Formula, Space group, Case, Theory, Computed bandgap [eV], lab value
HgTa2Hf2Si, No. 22, -, hybrid DFT (HSE06), 0.00, -
Be2ZnP2, P-4m2, -, hybrid DFT (HSE06), 0.32, -
Cu2NiWO5, P-1, -, r²SCAN+U, 1.55, -
CaP4, No. 14, -, DFT (r2SCAN), 0.58, -
MnMoSi, No. 62, -, DFT (r2SCAN), 0.00, -
MnGeO4, I41md, -, hybrid DFT (HSE06), 2.45, -
GaZnSc6C2, No. 225, -, DFT (r2SCAN), 0.00, -
MoCa3O5, No. 194, -, DFT (r2SCAN), 0.08, -
AgInCr4Se8, F-43m, -, hybrid DFT (HSE06), 0.67, -
MnLiAs, No. 129, -, hybrid DFT (HSE06), 1.37, -
marcasite-type cobalt diselenide, -, -, DFT (r2SCAN), 0.00, "CoSe2 (Pa-3): band gap = 0 eV (a metal, no gap)"
lanthanum copper oxide, No. 64, -, DFT (r2SCAN), 0.86, -
Pd3Te2, No. 63, -, DFT (r2SCAN), 0.00, -
CuCaLi3Te3, No. 160, -, hybrid DFT (HSE06), 2.44, -
GeMoO4, C2/m, -, DFT (r2SCAN), 0.00, -
V2NbO6, No. 4, -, r²SCAN+U, 0.46, -
RhBa3Se5, No. 11, non-spin-polarized, DFT (r2SCAN), 0.00, -
TaGa2Cu2Se5, No. 164, -, r²SCAN+rVV10, 0.00, -
FeCs3I3Br2F, No. 7, -, r²SCAN+U, 1.42, -
MoFrO3F, No. 100, -, hybrid DFT (HSE06), 3.03, -
AlHf3N5, R-3m, -, DFT (r2SCAN), 0.00, -
NaLiC2O4·8H2O, No. 2, -, hybrid DFT (HSE06), 5.42, -
Cu2GeO4, C2/m, -, r²SCAN+U, 1.16, -
dithallium sulfide, No. 164, -, hybrid DFT (HSE06), 0.00, Tl2S (R-3): band gap = 1.2 eV